DFT results

HSE06@PBE gives Cd3MgS2Se2 (Cmm2) a theoretical smallest direct gap of 2.132 eV.

HSE06 gives Rb3Na2Br5 (I4/mmm) (+3% biaxial strain in the (001) plane) a theoretical smallest direct gap of 4.870 eV.

PBE gives B1 MgO a theoretical smallest direct gap of 4.488 eV. In experiments on MgO (Fm-3m), the band gap is 7.8 eV (magnesia).

HSE06 predicts that monoclinic TiHfI$_{8}$ (C2, No. 5) has a theoretical smallest direct gap of 1.937 eV.

WC gives monoclinic SnHfGeSi$_{3}$N$_{8}$ (Pm, No. 6) (under an applied pressure of 1.5 GPa) a theoretical smallest direct gap of 2.054 eV.

PBE predicts that YSc2InN4 (I-4m2) has a theoretical smallest direct gap of 0.770 eV.

GW (G₀W₀@PBEsol) gives hexagonal GaP (biaxial ε$_{∥}$ = +1%, (10$\bar{1}$0) plane) a theoretical smallest direct gap of 2.100 eV. Experimentally, GaP (P63mc) has a band gap of 2.19 eV (nanostructure, film, 10 K, photoluminescence excitation).

HSE06 predicts that orthorhombic Ga$_{2}$InAs$_{3}$ (Imm2, No. 44) (under an applied pressure of 2 GPa) has a theoretical smallest direct gap of 1.155 eV.

HSE06@PBE predicts that rhombohedral Be$_{2}$KBO$_{3}$F$_{2}$ (R32, No. 155) has a theoretical smallest direct gap of 8.035 eV. In the lab, it shows an optical gap of 8.43 eV (UV absorption edge).

PBEsol+D3 gives CdS (P63/mmc) (+3% biaxial strain in the (11-20) plane, other dimensions held) a theoretical smallest direct gap of 0.421 eV. Experimentally, unstrained CdS (greenockite, P63mc) has a band gap of 2.4 eV.

GW (G₀W₀@PBE) gives cubic SiC$_{7}$ (P$\bar{4}$3m, No. 215) (biaxial ε$_{∥}$ = +1.6%, (001) plane) a theoretical smallest direct gap of 3.610 eV.

HSE06@PBE gives rhombohedral In$_{3}$GaO$_{6}$ (R$\bar{3}$, No. 148) a theoretical smallest direct gap of 2.693 eV.

rSCAN predicts that trigonal B$_{3}$AlP$_{3}$As (P3m1, No. 156) has a theoretical smallest direct gap of 1.435 eV.

LDA gives trigonal InScYN$_{3}$ (P3m1, No. 156) (under uniaxial strain of -3% in the [0001] direction) a theoretical smallest direct gap of 2.009 eV.

B3LYP gives trigonal AlGaSb$_{2}$ (P3m1, No. 156) (biaxial ε$_{∥}$ = +1%, (11$\bar{2}$0) plane) a theoretical smallest direct gap of 1.120 eV.

PBE predicts that rhombohedral Al$_{6}$GaAs$_{6}$Sb (R3m, No. 160) (-1.5% (0001) biaxial strain, out-of-plane dimension fixed) has a theoretical smallest direct gap of 0.210 eV.

PBE0 predicts that α-CsCl (Pm$\bar{3}$m, No. 221) has a theoretical smallest direct gap of 7.076 eV. Measurements on it find a band gap of 8.3 eV (CsCl type, mostly low-temperature values).

HSE06 predicts that trigonal AlGaNP (P3m1, No. 156) (biaxial ε$_{∥}$ = +2%, (0001) plane) has a theoretical smallest direct gap of 0.270 eV.

HSE06@PBE predicts that cubic BiRbCs$_{2}$F$_{6}$ (Fm$\bar{3}$m, No. 225) has a theoretical smallest direct gap of 6.293 eV.

B3LYP gives trigonal ZnMg$_{2}$S$_{3}$ (P$\bar{3}$m1, No. 164) a theoretical smallest direct gap of 3.629 eV.

HSE06@PBE gives tetragonal HfO$_{2}$ a theoretical smallest direct gap of 6.435 eV. As measured, HfO2 (phase not stated) has a smallest direct gap of 5.9 eV.

HSE06 gives cubic AlIn$_{3}$N$_{4}$ (P$\bar{4}$3m, No. 215) (keeping the Ga$_{3}$AlN$_{4}$ lattice) a theoretical smallest direct gap of 2.641 eV.

LDA gives γ-GaSe a theoretical smallest direct gap of 0.539 eV. When it is measured, the band gap is 2.1 eV (Photoluminescence).

SCAN gives a nanosheet of InS a theoretical smallest direct gap of 2.188 eV.